Computed values

[PBEsol] calcite-type scandium orthoborate: density = 3.468 g/cm³, mean distance to the nearest neighbour = 1.530 Å, lattice constant a = 4.757 Å, lattice constant c = 15.21 Å, mean distance from the Sc site to its 6 nearest neighbours = 2.118 Å; vs experiment: density = 3.47 g/cm³ (calcite, X-ray), a = 4.754, c = 15.277 Å (powder, X-ray diffraction at ambient conditions)
[PBE] PbAl2HfO6 in No. 44: density = 8.175 g/cm³, mean distance to the nearest neighbour = 1.984 Å, lattice constant a = 5.452 Å, lattice constant b = 7.538 Å, lattice constant c = 5.295 Å, mean distance from the Pb site to its 5 nearest neighbours = 2.518 Å
[PBE] Ga4Al2N5As in No. 156: density = 4.825 g/cm³, mean distance to the nearest neighbour = 1.981 Å, lattice constant a = 3.147 Å, lattice constant c = 19.17 Å, mean distance from the As site to its 4 nearest neighbours = 2.992 Å
[PBE+D3(BJ)] Sn4SSe7 in No. 156: density = 6.118 g/cm³, mean distance to the nearest neighbour = 2.791 Å, lattice constant a = 3.810 Å, lattice constant c = 22.88 Å, mean distance from the Sn site to its 6 nearest neighbours = 2.800 Å
[PBE] L12 NbZn3: density = 7.864 g/cm³, mean distance to the nearest neighbour = 2.784 Å, lattice constant a = 3.937 Å, mean distance from the Nb site to its 12 nearest neighbours = 2.784 Å; vs experiment: a = 3.934 Å (diffraction)
[PBEsol] hcp Ni in P63/mmc, started as hcp: density = 9.375 g/cm³, mean distance to the nearest neighbour = 2.444 Å, lattice constant a = 2.444 Å, lattice constant c = 4.020 Å, shortest distance from Ni to another atom = 2.444 Å; vs experiment: a = 2.495, c = 4.088 Å (α, hcp, 298 K); Ni (Fm-3m): density = 8.9 g/cm³ (fibre)
[PBEsol] SrFe2Bi2 in No. 139: density = 8.814 g/cm³, mean distance to the nearest neighbour = 2.826 Å, lattice constant a = 3.733 Å, lattice constant c = 16.69 Å, mean distance from the Bi site to its 4 nearest neighbours = 2.701 Å
[PBEsol] Pt2Ge in Pnma: density = 16.79 g/cm³, mean distance to the nearest neighbour = 2.450 Å, lattice constant a = 6.716 Å, lattice constant b = 3.390 Å, lattice constant c = 8.040 Å, mean distance from the Pt site to its 13 nearest neighbours = 2.891 Å
[r2SCAN] CuAu-ordered Ga2SbAs in No. 115: density = 5.425 g/cm³, mean distance to the nearest neighbour = 2.529 Å, lattice constant a = 4.175 Å, lattice constant c = 5.902 Å, mean distance from the Sb site to its 4 nearest neighbours = 2.616 Å
[PBEsol] half-Heusler ScNiSb in No. 216: density = 6.806 g/cm³, mean distance to the nearest neighbour = 2.614 Å, lattice constant a = 6.037 Å, mean distance from the Sc site to its 4 nearest neighbours = 2.614 Å; vs experiment: a = 6.065 Å (MgAgAs type (half-Heusler))
[PBEsol] PtSi5C5Sn in No. 156: density = 5.784 g/cm³, mean distance to the nearest neighbour = 1.931 Å, lattice constant a = 3.164 Å, lattice constant c = 17.03 Å, mean distance from the Pt site to its 4 nearest neighbours = 2.373 Å
[PBE] InGa4N5 in No. 44: density = 6.139 g/cm³, mean distance to the nearest neighbour = 1.985 Å, lattice constant a = 3.278 Å, lattice constant b = 16.47 Å, lattice constant c = 4.647 Å, mean distance from the N site to its 4 nearest neighbours = 2.015 Å
[PBEsol] Bi2RuAlO6 in No. 148: density = 9.293 g/cm³, mean distance to the nearest neighbour = 2.020 Å, lattice constant a = 5.590 Å, lattice constant c = 12.72 Å, mean distance from the Al site to its 6 nearest neighbours = 1.912 Å
[LDA] V2GaO4 in No. 227: density = 5.789 g/cm³, mean distance to the nearest neighbour = 1.869 Å, lattice constant a = 8.147 Å, mean distance from the Ga site to its 4 nearest neighbours = 1.813 Å
[PBEsol] FeCoCu in No. 156: density = 9.129 g/cm³, mean distance to the nearest neighbour = 2.443 Å, lattice constant a = 2.466 Å, lattice constant c = 6.161 Å, mean distance from the Cu site to its 12 nearest neighbours = 2.499 Å
[PBE] NiCuAl2 in No. 160: density = 5.403 g/cm³, mean distance to the nearest neighbour = 2.501 Å, lattice constant a = 2.760 Å, lattice constant c = 24.62 Å, mean distance from the Ni site to its 12 nearest neighbours = 2.627 Å
[PBEsol] NbCrN2 in P3m1: density = 6.298 g/cm³, mean distance to the nearest neighbour = 1.907 Å, lattice constant a = 3.124 Å, lattice constant c = 5.395 Å, mean distance from the Cr site to its 4 nearest neighbours = 1.865 Å
[PBE] cubic BZO in No. 221: density = 6.042 g/cm³, mean distance to the nearest neighbour = 2.293 Å, lattice constant a = 4.236 Å, mean distance from the Ba site to its 12 nearest neighbours = 2.995 Å; vs experiment: density = 6.26 g/cm³ (cubic, theoretical density), a = 4.193 Å (cubic perovskite)
[PBEsol] Mg3ZnO4 in P4/mmm: density = 4.442 g/cm³, mean distance to the nearest neighbour = 2.103 Å, lattice constant a = 2.992 Å, lattice constant c = 8.450 Å, shortest distance from Zn to another atom = 2.115 Å
[PBE] GeS in R3m: density = 4.129 g/cm³, mean distance to the nearest neighbour = 2.553 Å, lattice constant a = 3.810 Å, mean distance from the S site to its 3 nearest neighbours = 2.553 Å; vs experiment: GeS (amorphous): density = 3.31 g/cm³
[PBE+D3(BJ)] AuIn2Bi2 in I4mm: density = 10.85 g/cm³, mean distance to the nearest neighbour = 3.158 Å, lattice constant a = 3.398 Å, lattice constant c = 22.40 Å, mean distance from the Au site to its 12 nearest neighbours = 3.157 Å
[PBEsol] Ba2CeRuO6 in No. 225: density = 6.896 g/cm³, mean distance to the nearest neighbour = 2.199 Å, lattice constant a = 8.384 Å, mean distance from the Ce site to its 6 nearest neighbours = 2.214 Å
[PBEsol] BaSrZr2O6 in No. 123: density = 5.830 g/cm³, mean distance to the nearest neighbour = 2.240 Å, lattice constant a = 4.154 Å, lattice constant c = 8.307 Å, mean distance from the Zr site to its 6 nearest neighbours = 2.077 Å
[PBEsol] pyrochlore ytterbium dititanate, ε_biax = +1.5% in the (001) plane: density = 7.334 g/cm³, mean distance to the nearest neighbour = 2.013 Å, shortest distance from Ti to its first shell of neighbours = 1.952 Å, longest distance from Ti to its first shell of neighbours = 1.961 Å, strain normal to the (001) plane = -0.990 %; vs experiment: unstrained Yb2Ti2O7 (Fd-3m): density = 7310 kg/m³
[PBEsol] Au3NiSn4 in No. 51: density = 11.15 g/cm³, mean distance to the nearest neighbour = 2.701 Å, lattice constant a = 5.473 Å, lattice constant b = 4.094 Å, lattice constant c = 14.95 Å, mean distance from the Ni site to its 8 nearest neighbours = 2.642 Å
[PBE] NaLiHg2Te2 in No. 164: density = 6.733 g/cm³, mean distance to the nearest neighbour = 3.144 Å, lattice constant a = 5.171 Å, lattice constant c = 7.310 Å, mean distance from the Hg site to its 3 nearest neighbours = 3.019 Å
[PBE] SbGaAs2 in No. 115: density = 4.893 g/cm³, mean distance to the nearest neighbour = 2.597 Å, lattice constant a = 4.193 Å, lattice constant c = 6.588 Å, mean distance from the Sb site to its 4 nearest neighbours = 2.825 Å
[PBE+D3(BJ)] AlB7As8 in No. 44: density = 3.964 g/cm³, mean distance to the nearest neighbour = 1.982 Å, lattice constant a = 3.447 Å, lattice constant b = 28.17 Å, lattice constant c = 6.058 Å, mean distance from the As site to its first shell of neighbours = 1.986 Å
[PBEsol] GaAlNSb in No. 25: density = 5.248 g/cm³, mean distance to the nearest neighbour = 2.133 Å, lattice constant a = 3.137 Å, lattice constant b = 4.053 Å, lattice constant c = 5.785 Å, mean distance from the Sb site to its 4 nearest neighbours = 2.778 Å
[PBE] In3Ga2PSb4 in No. 160: density = 5.231 g/cm³, mean distance to the nearest neighbour = 2.672 Å, lattice constant a = 4.477 Å, lattice constant c = 54.96 Å, mean distance from the P site to its 4 nearest neighbours = 2.617 Å
[PBE+D3(BJ)] SbNbCl4I4 in No. 65: density = 4.553 g/cm³, mean distance to the nearest neighbour = 2.572 Å
[PBE] Ba2SnTiO6 in Amm2: density = 6.290 g/cm³, mean distance to the nearest neighbour = 2.145 Å, lattice constant a = 8.139 Å, lattice constant b = 5.885 Å, lattice constant c = 5.922 Å, mean distance from the Ba site to its 5 nearest neighbours = 2.881 Å